Computed values

We ran DFT (r2SCAN) on a neutral C-on-Al antisite in V2AlC MAX phase [P63/mmc] (32-atom cell, from the pure elements) and found that its formation energy E_f is 4.45 eV. When a neutral vacant Ge site (Va_Ge) (site 2 of 2) in GeSi2 [P2/m] (Ge-rich limit, 48-atom supercell) is calculated with SevenNet-0 (machine-learned potential), the formation energy E_f is 2.12 eV. When neutral Zn on the Cd site (Zn_Cd) in magnesium cadmium zinc selenide (MgCdZn2Se4) [Pmm2] (32-atom cell, μi = μi(pure element)) is calculated with DFT (LDA) (remark: doubtful: it includes the strain energy of another functional's geometry), the formation energy E_f is -0.09 eV. We ran r2SCAN+SOC on a two-dimensional crystal of hafnium titanium vanadium selenide (HfTiVSe6) [Cm] (thickness 1 layer) and found that its N(E) within ~0.2 eV of EF is 0.332 states/eV per atom, its largest atomic spin magnetic moment is 1.457 μB and its maximum absolute m_orb over all atomic sites is 0.018 μB. We ran rMS-RPBEl on scandium palladium phosphide (ScPdP) [P31m] (remark: doubtful: the average over energy may be far from the value at the Fermi level itself, and can even change the other way) and found that its N(E) within ~0.4 eV of EF is 0.222 states/eV per atom. When a (110) slab of Sc-Co-Cu compound Sc3CoCu2 [P4/mmm] (8.9 Å thick) is calculated with DFT (r2SCAN), the net spin moment is 0.08 μB per atom. We ran DFT (PBEsol) on a (110) slab of Ba-Au-Ag compound Ba3Au3Ag2 [Cmcm] (8.8 Å thick) and found that its N(E) within ~0.2 eV of EF is 0.594 states/eV per atom. When a neutral vacant S site (Va_S) (site 2 of 5) in hafnium zirconium tantalum sulfide (Hf2Zr2TaS10) [P-3m1] (45-atom cell, μi = μi(pure element)) is calculated with r2SCAN+D3(BJ), the formation energy E_f is 2.80 eV. When a (10-11) slab of barium bismuth oxide (BaBi2O6) [P-31m] (3.7 Å thick) is calculated with DFT (LDA), the calculated smallest direct gap is 0.927 eV. Measurements on bulk BaBi2O6 (P-31m) find an optical gap of 2.6 eV (diffuse reflectance). We ran hybrid DFT (HSE06) on a substitutional Be impurity at the Bi site (Be_Bi) in rhombohedral FeBiO3 [R3c] (1/8 substitution) and found that its calculated largest energy gap near the Fermi level is 3.058 eV, its calculated occupied-unoccupied gap is 0.000 eV, its net magnetic moment of the simulation cell (spin only) is 1 μB and its largest atomic spin magnetic moment is 4.125 μB. When the (100) surface of PtNi3Al4 [I4/mmm] (6.2 Å film) is calculated with hybrid DFT (HSE06) (remark: doubtful), the N(E) within ~0.2 eV of EF is 0.334 states/eV per atom. When Zn3V2O8 [Cmce] is calculated with PBEsol+U, the calculated largest energy gap near the Fermi level is 3.075 eV and the calculated occupied-unoccupied gap is 3.075 eV. Experiment gives Zn3V2O8 (Cmce) a band gap of 2.96 eV (powder, UV-vis absorption edge with integrating sphere). We ran DFT (r2SCAN) on the (11-20) surface of Ba2MgSn6 [P-3m1] (10.4 Å film) and found that its vacuum work function is 3.96 eV. When a M'-TaGdO4(010) slab (5.5 Å thick) is calculated with hybrid DFT (HSE06), the net spin moment is 1.17 μB per atom. We ran TM on Zr4Sn [Imma] (remark: doubtful: it includes the strain energy of another functional's geometry) and found that its formation energy from the elements is -0.30 eV per atom. We ran LDA (VWN) on a substitutional Nb impurity at the W site (Nb_W) in B2 MoW (25% Nb substitution) and found that its N(E) within ~0.4 eV of EF is 0.525 states/eV per atom. We ran hybrid DFT (HSE06) on a neutral vacant Co site (Va_Co) (10-fold site) in Y-Co-Ga compound Y4Co4Ga [C2/m] (27-atom cell, μi = μi(pure element)) (remark: doubtful: it includes the strain energy of another functional's geometry) and found that its formation energy E_f is 0.02 eV. We ran DFT (r2SCAN) on Cr3Si-type PtTa3 and found that its formation energy from the elements is -0.46 eV per atom. When a neutral vacant In site (Va_In) in Sc-Zn-In compound Sc6ZnIn [P4/mmm] (32-atom simulation cell) is calculated with GAM, the N(E) within ~0.4 eV of EF is 1.501 states/eV per atom. We ran DFT (r2SCAN) on a HgRbF2Br(110) slab [P21/m] (7.8 Å thick) and found that its E_vac − E_CBM is 3.95 eV. We ran DFT (r2SCAN) on a (010) slab of potassium sodium palladium sulfide (KNaPdS2) [Cmc21] (16.5 Å thick) and found that its ionization potential is 3.70 eV. When a (001) slab of lithium barium niobium nitride (Li3Ba2NbN4) [C2/c] (14.3 Å thick) is calculated with HISS+SOC, the ionization potential is 3.70 eV. We ran DFT (PBEsol) on the (10-11) surface of Pt3Cu2 [R-3m] (9.4 Å film) and found that its vacuum work function is 5.33 eV. When a substitutional As impurity at the Te site (As_Te) in potassium palladium telluride (K2Pd3Te4) [Fmmm] (1/16 substitution) is calculated with hybrid DFT (HSE06), the calculated largest energy gap near the Fermi level is 0.654 eV and the calculated occupied-unoccupied gap is 0.000 eV. When a (110) slab of zirconium tin sulfide (ZrSnS4) [Imma] (7.7 Å thick) is calculated with DFT (PBEsol), the calculated band gap is 0.89 eV. We ran r2SCAN+SOC on L21 Fe2MnGe and found that its net spin moment is 1.42 μB per atom. Experimentally, Fe2MnGe (alloy, P63/mmc) has a saturation moment per atom of 1.375 μB (saturation magnetization). When a neutral Ti vacancy (next to 3 N) in Ti4BN2 [Cmcm] (42-atom cell, from the pure elements) is calculated with DFT (PBEsol), the formation energy E_f is 4.35 eV. When a (11-20) slab of calcium gold antimonide (CaAuSb) [P63mc] (7.0 Å thick) is calculated with hybrid DFT (HSE06), the calculated smallest direct gap is 0.556 eV. We ran optPBE-vdW on BaPt4Si4 [I4/m] (remark: doubtful: it includes the strain energy of another functional's geometry) and found that its formation energy from the elements is -0.75 eV per atom. When neutral interstitial H (H_i) in HgTl2SiSe4 [I-42m] (32-atom simulation cell) is calculated with hybrid DFT (HSE06), the calculated largest energy gap near the Fermi level is 1.468 eV and the calculated occupied-unoccupied gap is 0.000 eV. We ran hybrid DFT (HSE06) on a (100) slab of Co-Pt compound Co5Pt2 [C2/m] (8.0 Å thick) (remark: doubtful) and found that its spin polarisation in the vicinity of the Fermi level is -18.99 %. When B5P2AsBiSb [P1] is calculated with HSE03, the orientationally averaged effective hole mass (harmonic average) is 0.346 m_0, the G_VRH is 122.6 GPa, the isotropic Young's modulus in the Voigt–Reuss–Hill (VRH) scheme is 281.5 GPa, the maximum phonon frequency at Γ (simulation cell) is 763.4 cm-1, the E_mix (ref. B5P2AsSb2 and B5P2AsBi2, both P1) is 0.157 meV per atom and the Hill-averaged Poisson ratio is 0.148.